Calculated properties

Formula & Symmetry & System & Method & Remark & Result & measured \\
\hline
HgAlSCl & P3m1 & - & r²SCAN+D3(BJ) & - & calculated lowest direct bandgap 2.176 eV & - \\
lutetium gallium telluride LuGaTe₃ & #36 & constrained to the ScGaTe₃ lattice & HSE06+D3(BJ) & - & calculated lowest direct bandgap 0.822 eV & - \\
ZnS & P3m1 & +3.6% shear strain between [0001] and [1-100] & r2SCAN meta-GGA & - & static dielectric constant κ 8.5 & unstrained ZnS (phase not stated): static permittivity 8.7 (polycrystal, 298 K, DC) \\
CuBC4N4 & P-43m & -2.4% biaxial strain in the (001) plane, other dimensions held & GW (G0W0 from r²SCAN) & - & calculated lowest direct bandgap 5.377 eV & - \\
AsSSn₂ & #166 & - & r2SCAN meta-GGA & - & c-axis resistivity scaling figure of merit (ρ0λ) 13.77 10⁻¹⁶ Ω m² & - \\
indium oxide In₂O₃ & #12 & [100] axis strained uniaxially by -1.5% & HSE06 hybrid DFT & - & cell length a 13.48 Å; cell length b 3.312 Å; unit cell dimension c 8.326 Å; volumetric mass density 7.595 g/cm3; average nearest-neighbour interatomic distance 2.125 Å; smallest first-neighbour distance of indium 2.065 Å & unstrained In2O3 (bcc, Ia-3): density 7.18 g/cm³ \\
barium mercury sulfide BaHgS₂ & #166 & - & r2SCAN meta-GGA & - & V/N 39.0 A^3/atom & BaHgS2 (Pmc21): volume 27.86 Å³/atom (296 K, diffraction) \\
zirconium vanadium bromide ZrVBr₆ & #162 & - & r²SCAN+D3(BJ) & - & CBM effective mass 1.04 mₑ & - \\
intermetallic Y₂PdAg & #123 & - & optPBE-vdW & - & minimum optical phonon frequency ω_min at the Γ point (imaginary modes negative) 80.14 cm-1 & - \\
intermetallic La₄Zn & #139 & - & HSE06 hybrid DFT & - & N(E) within ~0.4 eV of EF 1.076 states/eV per atom; frequency of the highest optical mode at Γ in the computed cell 135.2 cm-1 & - \\
B2 RhAl & Pm-3m & - & r2SCAN meta-GGA & - & cell length a 2.978 Å; volumetric mass density 8.168 g/cm3; average nearest-neighbour interatomic distance 2.579 Å; smallest first-neighbour distance of rhodium 2.579 Å; first-shell Rh bond distance (max.) 2.579 Å & a = 2.99 Å (CsCl type), density 8.1 g/cm³ (X-ray) \\
Hg₅Se₄Te & #160 & - & DFT-LDA & doubtful: it includes the strain energy of another functional's geometry & heat of formation -0.16 eV atom⁻¹ & - \\